Calculated properties

At the PBE0@PBE level, InGaN2 in #31 (biaxially strained by -1% in the (001) plane) shows a calculated Eg^dir of 1.990 eV. In the lab, In0.5Ga0.5N (alloy, wurtzite, P63mc) shows a band gap of 1.75 eV (film, 295 K, optical absorption).

At the PBEsol level, WCo3PtNi3 in #115 shows a volume per atom of 11.5 A^3/atom.

According to LDA, MgScGaO4 in #160 (uniaxial strain ε = +1.5% along [0001]) (remark: doubtful) has a hole effective mass mh* harmonically averaged over directions of 1.454 m_0.

At the PBEsol level, MoNiP2 in #164 shows a volume per atom of 13.1 A^3/atom.

At the GFN1-xTB (tight binding) level, beta-trisilicon tetranitride in #176 (uniaxial strain ε = -1% along [0001]) shows a calculated electronic band gap of 4.76 eV. In the lab, unstrained Si3N4 (amorphous) shows a band gap of 5.0 eV (stoichiometric).

According to r2SCAN, delafossite-type copper tantalum nitride (biaxially strained by +0.8% in the (10-10) plane) (remark: doubtful) has a me* of 0.36 m_0.

At the TPSS level, lithium metaniobate (LiNbO3) in #146 (R3 configuration, 43% heteroatomic pairs) (remark: doubtful: it includes the strain energy of another functional's geometry) shows a heat of formation of -2.31 eV atom⁻¹. When LiNbO3 (hexagonal, R3c) is measured, the formation enthalpy is -1365.2 kJ/mol (298 K).

According to PBE+SOC, WMoS2Te2 in #156 has a calculated electronic band gap of 0.34 eV.

According to PBE, an atomically thin sheet of GeInSbTe4 (in the GeBiSbTe4 lattice) has a me* of 0.25 m_0.

At the PBE level, Zr3SiO8 in #12 shows a hole effective mass mh* harmonically averaged over directions of 2.595 m_0.

At the optB88-vdW level, LiCuHBr in #156 shows a heat of formation of -0.46 eV atom⁻¹.

At the HSE06 level, an atomically thin sheet of ZrVSe3Te shows a maximum site-projected spin moment of 1.609 Bohr magnetons.

According to PBE+D3(BJ), WMo3Se3Te5 in #6 (biaxially strained by +1.5% in the (001) plane) has a mean density of states in a window of roughly ±0.4 eV centred on EF of 0.336 states/eV per atom, an energy difference ΔE with respect to the unstrained lattice of 5.160 meV/atom and an average in-plane stress (σxx + σyy)/2 (tensile > 0) of 2.456 GPa.

According to PBE, YGa2 in P6/mmm has a cell length a of 4.216 Å, a c of 4.118 Å, a crystal density of 5.983 g/cm³ and an average distance from each atom to its closest neighbor of 2.685 Å. When YGa2 (P6/mmm) is measured, a = 4.2, c = 4.1 Å.

At the PBE+D3(BJ) level, CdPTe3 in #12 (biaxially strained by +3.6% in the (001) plane) shows an energy difference ΔE with respect to the unstrained lattice of 16.65 meV/atom and an average in-plane stress (σxx + σyy)/2 (tensile > 0) of 2.423 GPa.

At the PBE+U level, Sr2LuVO6 in #225 shows a heat of formation of -3.23 eV atom⁻¹.

At the CHGNet 0.3.0 (machine-learned potential) level, SrAl2TiO6 in #155 (at a pressure of 12 GPa) shows a volume per atom of 9.7 A^3/atom.

At the PET-OMAD-S (machine-learned potential) level, GaAlAsSb in #160 shows a volume per atom of 25.6 A^3/atom.

According to PBEsol, Ca2Sc2CAs2 in #187 (uniaxial strain ε = +1.2% along [0001]) has a lowest optical-branch frequency at the BZ center (negative for an imaginary mode) of 76.79 cm^-1.

According to PET-MAD-S 1.6 (machine-learned potential), VSiC2 in #160 (remark: without LO-TO splitting) has a top zone-centre optical mode of 772 cm^-1.

According to LDA, Ga2PCl in P3m1 has a mean density of states in a window of roughly ±0.4 eV centred on EF of 0.168 states/eV per atom.

At the PBEsol level, HfWCN in #156 (uniaxial strain ε = +0.5% along [0001]) shows a calculated electronic band gap of 0.00 eV.

According to TPSS, Cr2HfTiN4 in #10 (remark: doubtful) has a mean density of states in a window of roughly ±0.2 eV centred on EF of 0.244 states/eV per atom, a spin polarization ratio near the Fermi energy of -78.31 % and a maximum site-projected spin moment of 2.336 Bohr magnetons.

At the r2SCAN level, niobium monohydride (NbH) in #139 (biaxially strained by +0.75% in the (001) plane) shows a strain along the (001) plane normal of -0.596 %.